{"formula": "Al₄TeSeS₂", "case": "2D slab", "xc": "RPBE", "remark": "doubtful", "electron affinity χ [eV]": 3.5}
{"formula": "(111)-oriented L12 Ag₃Au surface", "case": "7.2 Å film", "xc": "PET-OMAD-S (machine-learned potential)", "γ_surf [J/m^2]": 1.0}
{"formula": "YLuTa2O8", "sg": "C2", "xc": "MACE-MPA-0 (machine-learned potential)", "average volume per atom [Å³ per atom]": 12}
{"formula": "KScO₂", "sg": "R3̄m", "case": "K-site Eu (Eu_K), 1 in 7", "xc": "LDA", "remark": "doubtful", "total spin magnetic moment of the cell [μB]": 7.334, "largest single-site spin moment (m_max) [μB]": 6.625}
{"formula": "ordered Sn₀.₂Si₀.₈C", "sg": "R3m", "xc": "PBE", "calculated largest Eg near the Fermi energy [eV]": 0.803, "calculated energy of the lowest unoccupied state relative to the highest occupied state [eV]": 0.803}
{"formula": "CdMg2HgSTe3", "sg": "Pmm2", "xc": "PBE", "longitudinal sound velocity vl (polycrystalline) [km s⁻¹]": 3.327, "transverse sound velocity vt of the polycrystalline aggregate [km s⁻¹]": 1.658, "Debye temperature ΘD from the average sound velocity [K]": 173.5}
{"formula": "YScInN₃", "sg": "Amm2", "xc": "B3LYP", "remark": "doubtful: it includes the strain energy of another functional's geometry", "excess enthalpy over a mechanical mixture of Cmcm YSc₂N₃ and Cmcm YIn₂N₃ [meV/atom]": 20.73}
{"formula": "Li₂ZnOSe", "sg": "P4/mmm", "case": "neutral Se-on-Zn antisite defect (Se_Zn), 40-atom cell", "xc": "PBE", "average outward breathing displacement of the defect's nearest neighbours [Å]": 0.033, "maximum atomic displacement in the host lattice [Å]": 0.355}
{"formula": "cinnabar HgTe", "sg": "P3121", "experimental value": "HgTe (F-43m): band gap 0.0 eV (300 K)", "xc": "PBE", "calculated largest Eg near the Fermi energy [eV]": 0.634, "calculated energy of the lowest unoccupied state relative to the highest occupied state [eV]": 0.634}
{"formula": "(100)-oriented NbP surface", "sg": "I4₁md", "case": "10.0 Å film", "xc": "rev-vdW-DF2", "E_vac − EF [eV]": 4.9}
{"formula": "HfNiSi", "sg": "F-43m", "xc": "PBE", "effective mass of electrons [m_0]": 0.65}
{"formula": "Sc2GaAlO6", "sg": "R3", "xc": "PBEsol", "lattice parameter a [Å]": 5.123, "c lattice constant [Å]": 13.47}
{"formula": "NaNO2", "sg": "Imm2", "case": "(010) surface, 5.4 Å film", "experimental value": "bulk NaNO2 (Imm2): optical gap 3.22 eV (77 K, optical absorption onset)", "xc": "r2SCAN", "calculated direct band gap [eV]": 2.923}
{"formula": "ordered AlP₀.₂₅As₀.₇₅", "sg": "Amm2", "case": "P-site Ge (Ge_P), 1 in 8", "xc": "PBEsol", "lattice parameter a [Å]": 3.983, "lattice parameter b [Å]": 7.952, "c lattice constant [Å]": 11.28, "mean dopant–neighbour distance over the 4 closest atoms [Å]": 2.442, "ΔV/V (per-atom volumes) [%]": 0.496}
{"formula": "(111)-oriented YSn₃ surface", "sg": "Pm3̄m", "case": "5.3 Å film", "xc": "RPBE", "remark": "doubtful: it includes the strain energy of another functional's geometry", "γ_surf [J/m^2]": 0.3}
{"formula": "Mo₂S₂SeTe", "sg": "P3m1", "xc": "PBE0", "calculated largest Eg near the Fermi energy [eV]": 1.579, "calculated energy of the lowest unoccupied state relative to the highest occupied state [eV]": 1.579}